| crystal | symmetry | system | theory | remark | result | measured |
|---|---|---|---|---|---|---|
| L12 Pt3Pb | Pm-3m | - | PBEsol | - | electronic density of states near the Fermi level (within about 0.2 eV) 0.279 states/eV per atom; mean magnitude of the group velocity on the Fermi surface 3.032 10⁵ m/s | - |
| ordered Sn0.25Si0.75 | P3m1 | lattice fixed to that of GeSi3 | GFN1-xTB (tight binding) | without LO-TO splitting | highest optical phonon frequency at Γ 502 cm^-1 | - |
| Mn4 N1 | Pm-3m | - | SevenNet-0 (machine-learned potential) | - | bulk modulus 245 GPa | - |
| CaSe2 | I4/mmm | - | PBE+D3(BJ) | - | average volume per atom 25.1 Å^3/atom | - |
| Ge6 Si5 Sn1 | Cm | +2.4% uniaxial deformation along [100], cell otherwise fixed | HSE06@PBE | - | computed bandgap 0.68 eV | - |
| Hg1 Li1 Na1 Te2 | P-4m2 | - | PBE+D3(BJ) | - | computed bandgap 0.46 eV | - |
| NaLaFeTaO6 | F-43m | at 6 GPa | PET-OMat-S (machine-learned potential) | - | average volume per atom 11.5 Å^3/atom | - |
| Al2 In1 N4 Sc1 | P3m1 | - | PBE | without LO-TO splitting | highest optical phonon frequency at Γ 736 cm^-1 | - |
| Se | P3121 | +2% biaxial strain in the (0001) plane | PET-OMat-S+D3(BJ) (machine-learned potential) | - | energy relative to the unstrained structure 1.826 meV/atom; mean in-plane normal stress in the tension-positive convention 0.576 GPa | - |
| Se1 Sn1 | - | nanosheet, isotropic in-plane strain of +2% | PBEsol | doubtful | CBM effective mass 0.18 m_e | - |
| MgZn | P63/mmc | -1.2% uniaxial strain along [0001] | MACE-MPA-0 (machine-learned potential) | - | average volume per atom 18.1 Å^3/atom | - |
| chalcopyrite AgGaSe2 | I-42d | - | PBEsol | - | average volume per atom 24.5 Å^3/atom | volume = 24.42 Å³/atom (diffraction) |
| Mn1 Pd1 | P4/mmm | lattice fixed to that of NiMn | LDA | - | electronic density of states near the Fermi level (within about 0.2 eV) 0.862 states/eV per atom; degree of spin polarisation around E_F -34.77 %; largest on-site spin moment 3.426 μ_B | unstrained Mn1 Pd1 (CuAuI type, P4/mmm): ordered moment = 4.4 μB (for Mn, 298 K, neutron diffraction) |
| Bi1 Fe2 La1 O6 | R3 | spin polarization neglected | rVV10+U | doubtful: it includes the strain energy of another functional's geometry | energy relative to the ferromagnetically initialized state 1940 meV per Fe atom | - |
| TiSnSi2O8 | P3 | at 4.5 GPa | rigid-ion Morse (force field) | - | average volume per atom 18.2 Å^3/atom | - |
| Ca1 Hf2 O6 Pb1 | P4mm | - | PBEsol | - | ρ 8.425 g/cm³; average distance from each atom to its closest neighbor 2.112 Å; lattice parameter along the a axis 4.064 Å; cell length c 8.358 Å; d_min(Pb–any atom) 2.576 Å | - |